First-principles data

formula & symmetry & case & experimental value & method & remark & computed E$_{gap}$ [eV] \\
\hline
beta-quartz O$_2$Si & - & - & O2Si (amorphous, fused silica): band gap = 9.0 eV (298 K) & PBEsol & - & 5.47 \\
N$_2$OTiZr & Cc & -2% (001) biaxial strain & - & HSE06+D3(BJ)-ATM & - & 2.78 \\
GeO$_6$Si$_2$ & C222 & biaxially strained by +1.6% in the (010) plane, cell otherwise fixed & - & PBEsol & - & 4.18 \\
ThIr2 & Fd-3m & - & band gap = 0 eV (a metal, no gap) & r²SCAN & - & 0.00 \\
SmCo2Al3 & P6/mmm & +0.5% biaxial strain in the (0001) plane & - & PBEsol & - & 0.00 \\
1T-TiSe2 & P-3m1 & at 2 GPa & TiSe2 (1T, normal state (1x1x1), P-3m1) at ambient pressure: band gap = 0.08 eV (300 K, ARPES) & MS2 & - & 0.00 \\
MgCdZnO3 & P3m1 & -3% biaxial strain in the (0001) plane & - & HSE06@PBE & - & 2.75 \\
SSe$_6$TeZr$_4$ & P3m1 & +0.5% (0001) biaxial strain & - & GFN1-xTB (tight binding) & doubtful: it relaxed to a cell whose proportions differ from the given one's by over 8% & 0.00 \\